Benchmark for Nb4SiTe4 (Pbam)

### Lattice thermal conductivity at 300 K
| source | value | notes |
|---|---|---|
| r2SCAN+rVV10 | 7.6 W/(m K) | calculated |
| measured | 1.1 W/(m K) | thermal conductivity, polycrystal, 295 K, four-contact method |